Simulation summary

Hf5AlSiC3 (space group R3m)
functional: SevenNet-0 (machine-learned potential)
remark: without LO-TO splitting
highest Γ-point phonon frequency: 572 cm-1

Sn3C2Ge (space group I-4m2)
functional: PET-OMat-S (machine-learned potential)
remark: without LO-TO splitting
highest Γ-point phonon frequency: 498 cm-1

GaSb (gallium(III) antimonide)
functional: LDA
remark: without LO-TO splitting
highest Γ-point phonon frequency: 229 cm-1
experiment: highest zone-centre phonon = 226 cm⁻¹ (by Raman scattering, on a bulk sample)

Ca<sub>3</sub>SeSi (space group Imma), ε<sub>biax</sub> = -2% in the (001) plane
functional: r²SCAN
remark: without LO-TO splitting
highest Γ-point phonon frequency: 294 cm-1